In experiments on CdTe (F-43m), the band gap is 1.45 eV (bulk). According to DFT-HSE06, CdTe has a calculated largest eigenvalue gap in the neighborhood of the Fermi level of 1.573 eV and a calculated highest occupied to lowest unoccupied eigenvalue gap of 1.573 eV. According to TASK, K4V2O7 (C2/m) has a calculated largest eigenvalue gap in the neighborhood of the Fermi level of 4.468 eV and a calculated highest occupied to lowest unoccupied eigenvalue gap of 4.468 eV. At the OFR2 level, neutral Pb on the Cd site (next to 2 Se and 2 Te) in PbCd3Se3Te (Pmm2) (32-atom cell) shows a calculated largest eigenvalue gap in the neighborhood of the Fermi level of 1.189 eV and a calculated highest occupied to lowest unoccupied eigenvalue gap of 1.189 eV. At the DFT-HSE06 level, a substitutional Sb impurity at the P site (site 3 of 3) in Al4NP3 (R3m) (1 in 12) shows a calculated largest eigenvalue gap in the neighborhood of the Fermi level of 0.383 eV and a calculated highest occupied to lowest unoccupied eigenvalue gap of 0.383 eV. At the DFT-HSE06 level, KRuTeO6 (P312) (remark: not the ground state) shows a calculated largest eigenvalue gap in the neighborhood of the Fermi level of 1.779 eV, a calculated highest occupied to lowest unoccupied eigenvalue gap of 1.779 eV and a max. atomic spin moment ms of 1.821 μB. At the MS0 level, BaSiF6 (Fm-3m) shows a calculated largest eigenvalue gap in the neighborhood of the Fermi level of 7.638 eV and a calculated highest occupied to lowest unoccupied eigenvalue gap of 7.638 eV. In experiments on undoped HfS1.6Se0.4 (alloy, P-3m1), the band gap is 1.73 eV (300 K, optical absorption edge). At the HSE06+D3(BJ) level, a substitutional P impurity at the S site (site 6 of 8) in Hf5S8Se2 (P3m1) (1 in 24) (remark: doubtful) shows a calculated largest eigenvalue gap in the neighborhood of the Fermi level of 0.766 eV. At the HSE12s level, a neutral S vacancy (site 4 of 6) in Cd7S6Se (R3m) (42-atom cell) shows a calculated largest eigenvalue gap in the neighborhood of the Fermi level of 1.932 eV and a calculated highest occupied to lowest unoccupied eigenvalue gap of 1.932 eV.